Computed values

crystal  symmetry  system  theory  remark  result  measured
tin tungsten sulfide (SnWS4)  R3m  -  HSE06 hybrid DFT  -  calculated smallest direct gap 1.396 eV; hole mass (harmonic mean over directions) 0.644 m_e  -
Pb3SeTe2  P-3m1  -  HSE06 hybrid DFT  -  calculated smallest direct gap 1.043 eV  -
arsenic monosulfide  P-3m1  -  r2SCAN0  -  calculated smallest direct gap 0.978 eV  -
CH3N3O2Se  P-1  -0.8% biaxial strain in the (010) plane  PBEsol+D3(BJ)  -  calculated smallest direct gap 3.702 eV  -
BiSF  Pnma  -  rSCAN  -  calculated smallest direct gap 2.387 eV  -
GeAsSe  Pnna  +4.5% uniaxial strain along [100], other dimensions held  HSE06+D3(BJ)  -  calculated smallest direct gap 2.252 eV  -
C24H16F4I2N2  P-1  +2.4% uniaxial strain along [010]  MS-PBEl  -  calculated smallest direct gap 3.491 eV  -
Cu2HPS4  P1  -  HSE06 hybrid DFT  -  calculated smallest direct gap 2.466 eV  -
CuGaSi2O6  R3  at 5 GPa  HSE06 hybrid DFT  -  calculated smallest direct gap 2.917 eV  -
thallium indium chloride (TlInCl6)  C2  -2.4% biaxial strain in the (001) plane  PBEsol+D3(BJ)  -  calculated smallest direct gap 2.658 eV  -
magnesium gallium nitride (Mg3GaN3)  P6_3/mmc  -  HSE06 hybrid DFT  -  calculated smallest direct gap 1.216 eV; hole mass (harmonic mean over directions) 0.948 m_e  -
barium antimonide (BaSb3)  P2_1/c  -  r2SCAN meta-GGA  -  calculated smallest direct gap 0.908 eV  -
tetragonal rutile tin dioxide  -  +1.6% uniaxial strain along [110], other dimensions held  HSE06 hybrid DFT  -  calculated smallest direct gap 2.764 eV; energy relative to the unstrained cell 3.902 meV/atom; uniaxial stress, positive in tension 6.322 GPa  SnO2 (P42/mnm): band gap 3.6 eV (n-type)
LaSc3As4Se4  Pm  -  GW (G0W0@r2SCAN)  -  calculated smallest direct gap 0.909 eV  -
tin lead oxide (Sn3PbO8)  Pm  +1% biaxial strain in the (001) plane  CAM-B3LYP  -  calculated smallest direct gap 4.826 eV; median energy of the optical transitions 12.50 eV  -
TiSeSN3Cl2  P-1  -  r2SCANh  doubtful  calculated smallest direct gap 0.347 eV  -
cadmium mercury zinc telluride (CdHg3Zn3Te7)  R3m  -2.4% biaxial strain in the (0001) plane  HSE06 hybrid DFT  -  calculated smallest direct gap 0.720 eV  -
NaSeO2F  P2_1/m  -  HSE06 hybrid DFT  -  calculated smallest direct gap 5.632 eV  -
zinc-blende GaSb  F-43m  -0.8% biaxial strain in the (001) plane  r2SCAN meta-GGA  doubtful  calculated smallest direct gap 0.431 eV  unstrained GaSb (zinc blende, F-43m): band gap 0.72 eV (300 K, optical absorption)
Cs2CoSeSF  Cm  -  HSE06 hybrid DFT  -  calculated smallest direct gap 2.042 eV  -
lead magnesium zinc telluride (PbMgZn2Te4)  P3m1  -  HSE06 hybrid DFT  -  calculated smallest direct gap 2.041 eV; median energy of the optical transitions 4.910 eV  -
Cu2CdSiSe2Te2  Fmm2  -2.25% biaxial strain in the (100) plane  TM  -  calculated smallest direct gap 0.399 eV  -
C8H8N4O2  P21/c  at 1 GPa  DD-RSH-CAM  -  calculated smallest direct gap 7.428 eV  -
Zn2PN3  Cmc2_1  -  r2SCAN meta-GGA  -  calculated smallest direct gap 3.909 eV  -